| crystal | symmetry | system | functional | remark | result | observed |
|---|---|---|---|---|---|---|
| Sn₃GeSi₂ | P3m1, no. 156 | under biaxial strain of +1% in the (10-10) plane | PBE | - | volume 29 Å³ per atom | - |
| GaAl₂N₂P | P2₁, no. 4 | lattice parameters set to GaAl₂N₂As values | PBE | - | mean distance to the nearest neighbour 2.029 Å; mean distance from the P site to its 4 nearest neighbours 2.377 Å | - |
| YMg | Pm-3m, no. 221 | lattice parameters set to YZn values | PBE | - | elastic constant C44 58.66 GPa; Poisson's ratio (Hill average) 0.303; longitudinal speed of sound in a polycrystal 5.371 km/s; transverse speed of sound in a polycrystal 2.853 km/s; elastic Debye temperature 334.1 K | - |
| Ag₂Cu₂Al₃ | I4mm, no. 107 | under biaxial strain of -0.5% in the (001) plane | r²SCAN | - | volume 15 Å³ per atom | - |
| SnGeO₄ | Pmmm, no. 47 | - | PBEsol | doubtful: it includes the strain energy of another functional's geometry | formation energy -1.7 eV per atom | - |
| GST124 | R-3m, no. 166 | under biaxial strain of +2.4% in the (0001) plane | PBEsol | - | lattice constant a 4.347 Å; lattice constant c 37.51 Å; density 6.709 g/cm³; mean distance to the nearest neighbour 3.001 Å; shortest distance from Sb to its first shell of neighbours 3.039 Å; longest distance from Sb to its first shell of neighbours 3.121 Å | unstrained GeSb2Te4 (21-layer polytype, R-3m): a = 4.252, c = 41.13 Å (powder, X-ray diffraction); unstrained GeSb2Te4 (stable, layered, R-3m): density 6.467 g/cm³ (calculated from lattice parameters) |
| GeHf₅N₈ | F-43m, no. 216 | - | PW91 | - | volume 13 Å³ per atom | - |
| disodium oxide | Pnma, no. 62 | uniaxially strained by +1% along [100] | r²SCAN | - | energy relative to the unstrained cell 0.360 meV/atom; uniaxial stress, positive in tension 0.890 GPa | - |